DFT results

- Rb2Te2Se3 (C2/m): r²SCAN+rVV10 volume 35.8 A^3/atom
- Nb6Ru5Ir (Cm): DFT-r2SCAN volume 15.8 A^3/atom
- C32H26CrN6S8 (P-1): r²SCAN+rVV10 volume 11.9 A^3/atom
- KSn2Se4 (Cm): r²SCAN+rVV10 volume 32.3 A^3/atom
- Fe2RhPd2Pt (Pmc21): DFT-r2SCAN volume 14.2 A^3/atom
- Ba2PdZn3Ga4 (P-4m2): DFT-r2SCAN volume 21.9 A^3/atom
- Y2C2F (C2/c): DFT-r2SCAN volume 16.0 A^3/atom
- Sr4Ir2In3 (C2/m): DFT-r2SCAN volume 29.7 A^3/atom
- In4GeSb2Te (I-42m): r²SCAN+rVV10 volume 33.5 A^3/atom
- Rh9PdPt2 (P4/mmm): DFT-r2SCAN volume 14.1 A^3/atom
- Ra4Ni3CoS8 (Amm2): DFT-r2SCAN volume 24.0 A^3/atom
- Rb3GePSe7 (P-1): r²SCAN+rVV10 volume 31.6 A^3/atom [lab value: volume = 32.03 Å³/atom (293 K, diffraction)]
- NaHg2GaCl4 (P1): r²SCAN+rVV10 volume 27.8 A^3/atom
- Ag8Zn (I4/mmm): DFT-r2SCAN volume 17.0 A^3/atom
- TlAgRuF6 (C2): DFT-r2SCAN volume 18.1 A^3/atom
- MnRuAs6 (C2/m): DFT-r2SCAN volume 19.6 A^3/atom
- HfV2MoO6 (R3): r²SCAN+U volume 11.4 A^3/atom
- Eu2BiS4 (Pnma): DFT-r2SCAN volume 24.5 A^3/atom
- Sc2PtGe2 (C2/m): DFT-r2SCAN volume 18.3 A^3/atom
- Fr3TeSe (P-6): r²SCAN+rVV10 volume 49.2 A^3/atom
- Mn2GeI6 (P-31m): r²SCAN+U+rVV10 volume 34.5 A^3/atom
- C18H10S2 (P21/c): r²SCAN+rVV10 volume 10.1 A^3/atom [lab value: volume = 10.55 Å³/atom (120 K, diffraction)]
- FrRhF4 (C2/c): DFT-r2SCAN volume 17.0 A^3/atom
- Au4GaSn (C2/m): DFT-r2SCAN volume 18.9 A^3/atom
- Ca3Ni2Si4O14 (C2/c): r²SCAN+U volume 11.4 A^3/atom
- BeGaF5 (C2/c): DFT-r2SCAN volume 12.0 A^3/atom
- Ag7Au3Ga (P3m1): DFT-r2SCAN volume 18.1 A^3/atom
- ScRh4Al3 (P4/mmm): DFT-r2SCAN volume 14.0 A^3/atom
- Sc3Ir2In4 (P-6): DFT-r2SCAN volume 20.1 A^3/atom
- HoCo6Ge6 (P6/mmm): DFT-r2SCAN volume 13.3 A^3/atom
- Zn3(PO4)2 (P-1): DFT-r2SCAN volume 11.2 A^3/atom [lab value: Zn3(PO4)2 (C2/c): volume = 12.80 Å³/atom (diffraction)]
- Lu2CoGe2 (C2/m): DFT-r2SCAN volume 18.3 A^3/atom